orthorhombic SnGeSi4 (Imm2, no. 44) by WC (remark: doubtful: it includes the strain energy of another functional's geometry) => E_f 0.09 eV atom⁻¹
VPd2Pt (P4/mmm), -0.8% biaxial strain in the (100) plane by r²SCAN => DOS within ~0.2 eV of E_F 0.856 states/eV per atom, mean carrier speed at the Fermi energy 2.905 10⁵ m/s, spin polarisation near the Fermi level 67.95 %, largest local spin magnetic moment μ_spin 1.700 Bohr magnetons, strain energy 1.781 meV/atom, average in-plane stress (tensile positive) -2.390 GPa
monoclinic Sn3Si4Ge2C3 (Cm, no. 8) by LDA => Γ-point frequency of the computational cell's topmost phonon branch 720.3 cm^-1
Cd5S4Se (R3m) by HSE03 (remark: without LO-TO splitting) => top zone-centre optical mode 293 cm^-1
monoclinic Zr2TiSe6 (C2/m, no. 12) by rev-vdW-DF2 => DOS within ~0.2 eV of E_F 0.152 states/eV per atom
trigonal NiCuP2 (P-3m1, no. 164) by HSE06 => E_f -0.19 eV atom⁻¹
Cs2ScBiTe4 (P2/m) by PBEsol => conduction-band effective mass 0.63 m0
monoclinic Cs2Rb2HFBr2 (P2/m, no. 10) by SevenNet-0 (machine-learned potential) => average volume per atom 38.0 Å³/atom
orthorhombic Sr2HfO4 (Pbam, no. 55), biaxially strained by +3% in the (001) plane by PBEsol (remark: without LO-TO splitting) => top zone-centre optical mode 600 cm^-1
rhombohedral BaRh2Si (R-3m, no. 166) by PBEsol => Debye temperature from elastic constants 221.7 K
Sn2S (P63/mmc) by HSE12 => DOS within ~0.2 eV of E_F 0.264 states/eV per atom
monoclinic MgPb3Sn2Te6 (C2/m, no. 12) by r²SCAN => average volume per atom 32.6 Å³/atom
rhombohedral Ti2HfMo2 (R-3m, no. 166) by MACE-MPA-0 (machine-learned potential) => average volume per atom 17.2 Å³/atom
trigonal Ge2SiC (P3m1, no. 156) by PBEsol => average volume per atom 16.0 Å³/atom
Zn2GeO4 (Imma) by SevenNet-l3i5+D3(BJ) (machine-learned potential) => lowest zone-center optical phonon frequency (negative if imaginary) 83.63 cm^-1
monoclinic HgPbZn3S3Te2 (Cm, no. 8) by PBEsol => calculated band gap E_g 0.90 eV
rhombohedral KAg2YCl6 (R-3, no. 148) by PBEsol (remark: doubtful) => harmonic average of the effective mass of holes over crystal directions 3.433 m0
tetragonal In2Ga3AlP6 (P-4m2, no. 115) by WC => average volume per atom 22.3 Å³/atom
tetragonal K2CaCdSb2 (P-4m2, no. 115) by PET-MAD-S 1.6 (machine-learned potential) (remark: without LO-TO splitting) => top zone-centre optical mode 206 cm^-1
Cd3Zn2S4Se (R3m), -1% uniaxial strain along [11-20] by HSE06 => unit-cell edge length c 50.40 Å, calculated density 4.719 g cm⁻³, mean NN distance 2.448 Å, minimum first-shell distance around Zn 2.339 Å, longest Zn–neighbour distance in the first coordination sphere 2.445 Å, average transverse strain 0.315 %
HfNi5 (F-43m) by r²SCAN (remark: without LO-TO splitting) => top zone-centre optical mode 410 cm^-1
TiClI3 (P63mc), at 3 GPa by r²SCAN+D3(BJ) (remark: without LO-TO splitting) => top zone-centre optical mode 466 cm^-1
xenotime-type LuPO4, [001] axis strained uniaxially by -1.5% by r²SCAN+D4 => calculated direct gap E_g,dir 7.024 eV [experimental value: unstrained LuPO4 (I41/amd): optical gap 8.6 eV (host exciton creation energy)]
ZrTaSe2Te2 (P3m1) by PET-OMat-S (machine-learned potential) (remark: doubtful: it includes the strain energy of another functional's geometry) => E_f -0.81 eV atom⁻¹
monoclinic NaO2Cl (C2/c, no. 15) by PBEsol+D3 => average volume per atom 14.0 Å³/atom
Al3BNP3 (Cm) by PBEsol => E_f -0.42 eV atom⁻¹
orthorhombic HfW2N (Cmmm, no. 65) by BLYP => E_f -0.31 eV atom⁻¹
hexagonal Na2LiSb (P63/mmc, no. 194) by PET-MAD-S 1.6+D3(BJ) (machine-learned potential) => elastic modulus C44 14.78 GPa, Hill-averaged Poisson ratio 0.176, longitudinal wave velocity of the polycrystalline aggregate 4.175 km s⁻¹, polycrystalline shear wave velocity 2.618 km s⁻¹, Debye temperature from elastic constants 294.3 K
cubic Mo3In (Pm-3n, no. 223) by PBEsol => Hill-averaged Poisson ratio 0.306, longitudinal wave velocity of the polycrystalline aggregate 5.936 km s⁻¹, polycrystalline shear wave velocity 3.136 km s⁻¹, Debye temperature from elastic constants 412.4 K
MgAg2GeSe4 (I-4), +0.8% uniaxial strain along [100] by r²SCAN+D3(BJ)-ATM => strain energy 0.129 meV/atom, uniaxial stress (tension positive) 0.206 GPa
Ti3Mg2 (R-3m) by PBEsol => E_f 0.26 eV atom⁻¹
cubic MnFePtAl (F-43m, no. 216) by PBEsol => average volume per atom 12.7 Å³/atom